Crystal & Space group & Case & experiment & Method & Remark & Result \\
\hline
CdZn₅SeTe₅ & Cm & neutral Cd antisite on the Zn site (CdZn) (site 3 of 5), simulation box of 36 atoms & - & DFT-r2SCAN & - & theoretical widest DOS gap near the Fermi level EF 1.265 eV; theoretical HOMO-LUMO energy gap ΔEHL 1.265 eV \\
tantalum iridium silicide (TaIrSi) & Pnma & Sb incorporated on the Si sublattice (SbSi), sublattice concentration 1/8 & - & DFT-r2SCAN & - & unit-cell parameter a 6.446 angstrom; cell length b 3.820 angstrom; lattice parameter c 7.350 angstrom; average distance from the dopant site to its 9 nearest neighbors 2.712 angstrom; atomic volume change ΔΩ/Ω0 2.799 % \\
Rh-Pt-Al compound Rh₅PtAl₆ & Cmmm & neutral Rh vacancy (VRh) (site 3 of 3), 36 atoms per supercell, pure elements as reference & - & DFT-HSE06 & doubtful: it includes the strain energy of another functional's geometry & E_form 2.39 eV \\
zirconium sulfide (Zr₂S) & P6₃/mmc & Hf incorporated on the Zr sublattice (HfZr), sublattice concentration 1/16 & - & AM05 & - & N(E) within ~0.4 eV of EF 0.578 states/eV per atom \\
Sr-Ca-Ag compound Sr₂CaAg₂ & P4/mbm & neutral Ag interstitial (Agᵢ), 30 atoms per supercell, pure elements as reference & - & SevenNet-0 (machine-learned potential) & - & E_form 0.24 eV \\
Hf-Sn compound Hf₂Sn & - & (001)-oriented film, approximately 14 Å thick, with Nb on the outermost Hf sites & - & DFT-PBEsol & - & mean NN distance 2.878 angstrom; out-of-plane distance between the outermost atoms 12.12 angstrom; shortest interatomic distance between a substituted site and the remainder of the film 2.793 angstrom \\
Ba2Zr3O8 & C2/m & (110) surface, 5.7 Å film & - & HSEsol & - & theoretical min. direct gap 4.995 eV \\
Y3Pt2PdIn2Sn & Amm2 & - & - & mBEEF & doubtful & N(E) within ~0.2 eV of EF 0.462 states/eV per atom \\
Mg-Y-Ag compound MgYAg₆ & C2/m & neutral Y vacancy (VY), simulation box of 32 atoms & - & DFT-PBEsol & - & N(E) within ~0.4 eV of EF 0.395 states/eV per atom \\
Sr5Cu3 & Fmmm & neutral Cu vacancy (9-fold site), 32-atom cell, Cu-rich & - & DFT-PBEsol & doubtful: it relaxed to a cell whose proportions differ from the given one's by over 8% & E_form 0.49 eV \\
Ta-Mo compound Ta₈Mo & I4/mmm & neutral H in an interstitial position (Hᵢ), simulation box of 27 atoms & - & DFT-PBEsol & - & N(E) within ~0.4 eV of EF 1.075 states/eV per atom \\
tetradymite-type Sb2SeTe2 & R-3m & Pb substituting for Sb, 1 in 14 & undoped Sb2SeTe2 (R-3m): band gap 0.34 eV (296 K, optical transmission) & TASK & - & theoretical widest DOS gap near the Fermi level EF 0.620 eV; theoretical HOMO-LUMO energy gap ΔEHL 0.000 eV \\
Ba₂AsH & P4/nmm & - & - & mBEEF & - & electron effective mass m* 0.34 m_e \\
indium gallium aluminum arsenide (In₄Ga₂AlAs₇) & Cm & neutral Ga interstitial (Gaᵢ), simulation box of 42 atoms & - & r2SCAN+D3(BJ) & - & theoretical widest DOS gap near the Fermi level EF 0.422 eV; theoretical HOMO-LUMO energy gap ΔEHL 0.000 eV \\
manganese cobalt aluminum germanide (Mn₂Co₄AlGe) & R3̄m & Cd incorporated on the Mn sublattice (CdMn), sublattice concentration 1/8 & - & BEEF-vdW & doubtful: it includes the strain energy of another functional's geometry & substitutional energy 2.35 eV \\
TiMo3S7Se & Pm & As substituting for S (site 6 of 7), 1 in 28 & - & r2SCAN+D3(BJ) & - & unit-cell parameter a 5.603 angstrom; cell length b 3.204 angstrom; lattice parameter c 12.37 angstrom; average distance from the dopant site to its 3 nearest neighbors 2.642 angstrom; atomic volume change ΔΩ/Ω0 0.533 % \\
t-hafnium dioxide(100) & - & film thickness 5.3 Å & - & PET-OMat-S+D3(BJ) (machine-learned potential) & doubtful: the cell's symmetry or starting geometry may have kept it from a lower structure & surface energy per unit area 2.11 J/m2 \\
BaSrSn2Zn2Sb4 & Cm & - & - & MACE-MPA-0 (machine-learned potential) & - & cell volume per atom 30.8 A^3/atom \\
In3Se4 & R-3m & - & - & HSE06+D3(BJ) & - & N(E) within ~0.2 eV of EF 0.141 states/eV per atom \\
ordered PtSe₁.₈Te₀.₂ & Cm & 2D slab, 1 ML & - & DFT (LDA) & doubtful & VBM depth below vacuum 5.62 eV \\
Ba2WO5 & Pnma & Ca substituting for W, 1 in 4 & undoped Ba2WO5 (Pnma): band gap 3.9 eV (powder, UV-vis diffuse reflectance) & DFT-r2SCAN & - & theoretical widest DOS gap near the Fermi level EF 2.337 eV; theoretical HOMO-LUMO energy gap ΔEHL 0.389 eV \\
post-perovskite MgGeO3 & Cmcm & Pb substituting for Ge, 1 in 6 & - & r2SCAN+rVV10 & - & substitutional energy 3.73 eV \\
MoSi2-type Au2Al & I4/mmm & - & - & DFT-r2SCAN & - & unit-cell parameter a 3.344 angstrom; lattice parameter c 8.791 angstrom; theoretical density 14.22 g/cm³; mean NN distance 2.735 angstrom; minimum nearest-neighbour distance 2.735 angstrom \\
rubidium vanadium bromide (RbVBr₃) & - & (101̄0)-oriented film, thickness ≈ 13 Å & - & DFT-PBEsol & - & max. atomic spin moment ms 2.591 μ_B \\